GAM run on Au2CuZn in P4/mmm finished: atomic volume = 16 A^3/atom
PBE+U run on Ba5NiO15V4 in Cmmm finished: atomic volume = 13 A^3/atom
vdW-DF-C09 run on Ga2Hf5Ir in I4/mmm finished: atomic volume = 18 A^3/atom
r2SCAN meta-GGA run on Al5GaInP7 in R3m, (0001) biaxial strain, ε = -1% finished: atomic volume = 21 A^3/atom
GGA-PBEsol run on Ge4S2SeTe in R3m (remark: doubtful: it relaxed to a cell whose proportions differ from the given one's by over 8%) finished: atomic volume = 22 A^3/atom
r2SCAN meta-GGA run on ZrCr2AlC2 in P63/mmc finished: atomic volume = 13 A^3/atom
GGA-PBE run on Tb3Sc2Mn9Si7 in Pm finished: atomic volume = 16 A^3/atom
BEEF-vdW run on CuHf6Mo in Pmmm finished: atomic volume = 20 A^3/atom
GGA-PBEsol run on AsC2GaMn4 in P-6m2, spin-polarized, FM finished: atomic volume = 11 A^3/atom
r2SCAN+D3(BJ)-ATM run on Pt2S2Se4Ti in P3m1, at a pressure of 0.5 GPa finished: atomic volume = 21 A^3/atom
r2SCAN meta-GGA run on C4Ge3Hf2Si5 in R3m, at a pressure of 1 GPa finished: atomic volume = 16 A^3/atom
r2SCAN+D3(BJ) run on Si2HCl5 in P21/c finished: atomic volume = 26 A^3/atom
GGA-PBEsol run on In7Te10 in R32 finished: atomic volume = 35 A^3/atom [measured: volume 35.52 Å³/atom (diffraction)]
SevenNet-0+D3(BJ) (machine-learned potential) run on AuCClSe in Cmcm, (010) biaxial strain, ε = -1% (remark: doubtful: it relaxed to a cell whose proportions differ from the given one's by over 8%) finished: atomic volume = 31 A^3/atom
r2SCAN meta-GGA run on Mo2O3 (molybdenum(III) oxide) in R-3c, -2% strain applied along the [11-20] axis finished: atomic volume = 10 A^3/atom
r2SCAN meta-GGA run on AgBr7K2 in I4/mmm finished: atomic volume = 35 A^3/atom